Calculated properties

Q: What does SevenNet-0 (machine-learned potential) give for Mg6S4SeTe [P3m1]?
A: The bulk modulus is 46 GPa.

Task: estimate the PBEsol result for hcp Co.
Answer: bulk modulus 243 GPa
Experimentally, it has a bulk modulus of 191 GPa.